Task: estimate the DFT-r2SCAN result for AuPd2Sn [P-6m2].
Answer: density 12.09 g/cm^3, mean distance to the closest neighbouring atom 2.701 angstrom, lattice parameter a 3.251 angstrom, c-axis length 7.928 angstrom and mean Pd-site bond distance (CN = 12) 2.991 angstrom

Q: What does DFT-r2SCAN give for K2MgC2O6 [R-3m]?
A: The density is 2.811 g/cm^3, the mean distance to the closest neighbouring atom is 1.627 angstrom, the lattice parameter a is 5.157 angstrom, the c-axis length is 17.13 angstrom and the mean Mg-site bond distance (CN = 6) is 2.085 angstrom.
Experimentally, it has a density of 2.671 g/cm³ (single crystal) and a = 5.154, c = 17.288 Å (single crystal, synchrotron single-crystal XRD).